{"formula": "Mg₂TeSO₈", "sg": "P4̄m2", "xc": "PBEsol", "volume [Å³/atom]": 23.0}
{"formula": "NiPdAuZn₃", "sg": "I4/mmm", "xc": "HISS", "volume [Å³/atom]": 13.8}
{"formula": "IrSb₂", "sg": "P2₁/c", "xc": "CHGNet 0.3.0 (machine-learned potential)", "volume [Å³/atom]": 22.8}
{"formula": "Cu₄Zn₂Sn₂SeS₃Te₄", "sg": "Cm", "xc": "PBEsol", "volume [Å³/atom]": 23.9}
{"formula": "NbAu₅", "sg": "P2/m", "xc": "optPBE-vdW", "volume [Å³/atom]": 18.3}
{"formula": "ZrSe₃", "sg": "P2₁/m", "xc": "r2SCAN+D3(BJ)", "volume [Å³/atom]": 24.0, "lab value": "volume 23.74 Å³/atom (diffraction)"}
{"formula": "Na₂TeI₆", "sg": "R3̄", "xc": "PET-OMat-S+D3(BJ) (machine-learned potential)", "volume [Å³/atom]": 37.3}
{"formula": "NiCu₂Sn₂Sb₂", "sg": "Cm", "xc": "PET-OMat-S (machine-learned potential)", "volume [Å³/atom]": 20.4}
{"formula": "Ba₂Se₃", "sg": "I4₁md", "xc": "r²SCAN", "volume [Å³/atom]": 32.5}
{"formula": "K3Au3As2", "sg": "R-3m", "xc": "HSE06", "volume [Å³/atom]": 28.5}
{"formula": "TiCoGa₂", "sg": "Cmcm", "xc": "r²SCAN", "volume [Å³/atom]": 13.9}
{"formula": "Ba3Mg2In7", "sg": "R-3m", "xc": "PET-OMat-S (machine-learned potential)", "volume [Å³/atom]": 30.5}
{"formula": "Zr₂BiO₂", "sg": "I4/mmm", "xc": "r²SCAN", "volume [Å³/atom]": 16.3}
{"formula": "CaPd₃Al₂", "sg": "P6/mmm", "xc": "PBEsol", "volume [Å³/atom]": 17.4}
{"formula": "La2TiN2TeS", "sg": "I4mm", "xc": "PBEsol", "volume [Å³/atom]": 19.4}
{"formula": "CsRbK2Pt2Te4", "sg": "C2", "xc": "HISS", "volume [Å³/atom]": 35.0}